DFT results

Q: What does GFN1-xTB (tight binding) give for a neutral selenium vacancy defect in NbSSe (P6̄m2) (24 atoms per supercell)?
A: The electronic DOS in a window of about ±0.4 eV centered on the Fermi energy is 0.980 states/eV per atom.

Q: What does r²SCAN give for AlNbO4 (Pbcn)?
A: The calculated largest eigenvalue gap in the neighborhood of the Fermi level is 3.202 eV and the calculated highest occupied to lowest unoccupied eigenvalue gap is 3.202 eV.

Task: estimate the PBE+D3(BJ) result for NbSbSe₄ (P2/m) (remark: without LO-TO splitting).
Answer: maximum zone-center phonon frequency (no LO-TO splitting) 245 cm⁻¹

Q: What does GGA-PBEsol give for the (11-20) surface of Ga2NP (R3m) (5.3 Å film)?
A: The EA is 4.53 eV.

Q: What does GGA-PBEsol give for HfZrGeSi3 (C2)?
A: The average volume per atom is 16.4 Å³/atom.

Task: estimate the GFN1-xTB (tight binding) result for a neutral carbon vacancy defect (site 4 of 5) in C₅MoSi₄ (P3m1) (40 atoms per supercell) (remark: doubtful: the average over energy may be far from the value at the Fermi level itself, and can even change the other way).
Answer: electronic DOS in a window of about ±0.4 eV centered on the Fermi energy 0.266 states/eV per atom

Task: estimate the PET-OMAD-S (machine-learned potential) result for ordered Zr₀.₆Ti₀.₄C(010) surface (C2/m) (4.6 Å thick film).
Answer: surface energy σ 1.74 J/m2

Task: estimate the BLYP+D3 result for a 2D form of ordered InSe₀.₅S₀.₅ (R3m) (1-layer slab).
Answer: cleavage energy 0.45 J/m2

Task: estimate the SevenNet-0 (machine-learned potential) result for GeO₁₆Si₆Sn (C2/m).
Answer: formation energy per atom -2.33 eV/atom

Task: estimate the GGA-PBEsol result for H substituting for O (site 2 of 2) in SrTiO3 (P4/mbm) (1 in 18).
Answer: substitutional energy 4.08 eV

Q: What does GGA-PBE give for FePbPdSn₃ (C2) (remark: doubtful: it includes the strain energy of another functional's geometry)?
A: The formation energy per atom is -0.05 eV/atom.

Task: estimate the rev-vdW-DF2 result for a 2D form of ordered W₀.₅Mo₀.₅Se₂ (C2/m) (2 ML) (remark: doubtful).
Answer: electron effective mass m* 1.04 mₑ

Task: estimate the GGA-PBE result for GeSiW (I4mm).
Answer: incompressibility 196 GPa

Task: estimate the GGA-PBEsol result for NiRu (P4/mmm).
Answer: electronic DOS in a window of about ±0.2 eV centered on the Fermi energy 1.304 states/eV per atom and average electron speed at the Fermi level 3.898 10⁵ m/s

Task: estimate the PET-MAD-S 1.6 (machine-learned potential) result for BiGeTe₂(110) surface (P2/m) (9.2 Å thick film).
Answer: surface energy σ 0.15 J/m2

Task: estimate the PBE+D3(BJ) result for a neutral copper vacancy defect (9-fold site) in cuprostibite (dicopper antimonide) (24-atom supercell, Sb-rich conditions) (remark: doubtful: it includes the strain energy of another functional's geometry).
Answer: energy of formation 0.42 eV

Task: estimate the SevenNet-0 (machine-learned potential) result for Al₂CuNi (P4/mmm) (remark: doubtful: it relaxed to a cell whose proportions differ from the given one's by over 8%).
Answer: G_Hill 26.32 GPa, isotropic Young's modulus in the Voigt–Reuss–Hill (VRH) scheme 72.98 GPa, elastic stiffness constant C11 163.8 GPa, elastic stiffness constant C12 120.2 GPa, elastic stiffness constant C13 96.32 GPa and elastic stiffness constant C33 97.10 GPa

Task: estimate the MACE-MPA-0 (machine-learned potential) result for Ge₂O₈SiSn (Imm2).
Answer: G_Hill 121.5 GPa, isotropic Young's modulus in the Voigt–Reuss–Hill (VRH) scheme 305.9 GPa, Poisson's ratio from the Hill-averaged bulk and shear moduli 0.259, vL (polycrystal) 8.008 km/s, transverse sound velocity vt of the polycrystalline aggregate 4.569 km/s and Debye temperature ΘD from the average sound velocity 702.0 K

Q: What does GGA-PBEsol give for LaNdO₇Zr₂ (Imma)?
A: The ρ is 6.316 g/cm^3, the mean nearest-neighbor separation is 2.147 Å, the lattice parameter along the a axis is 7.542 Å, the unit-cell parameter b is 7.545 Å, the lattice parameter c is 10.67 Å and the Nd–neighbour distance averaged over the 8 closest atoms is 2.503 Å.

Q: What does r²SCAN give for Lu₂NbO₈Ta (Immm)?
A: The orientationally averaged effective hole mass (harmonic average) is 2.330 mₑ.

As measured, bulk GaAs (zincblende, F-43m) has a band gap of 1.42 eV (300 K, spectroscopic ellipsometry).
Task: estimate the HSE06@PBE result for zinc-blende gallium arsenide(110) surface (4.1 Å thick film).
Answer: calculated energy gap 2.12 eV

In experiments on BN (cubic, F-43m), the electron affinity is -0.3 eV.
Q: What does HSE06@PBE give for w-boron nitride(112̄0) surface (11.5 Å thick film)?
A: The EA is 2.13 eV.

Task: estimate the r²SCAN result for Ir₃Se₅Te (Cm).
Answer: formation energy per atom -0.39 eV/atom

Task: estimate the GGA-PBEsol result for Mo₅W₂(100) surface (C2/m) (14.0 Å thick film).
Answer: mean nearest-neighbor separation 2.608 Å, vertical distance between the film's topmost and bottommost nuclei 12.82 Å and min. internuclear distance 2.447 Å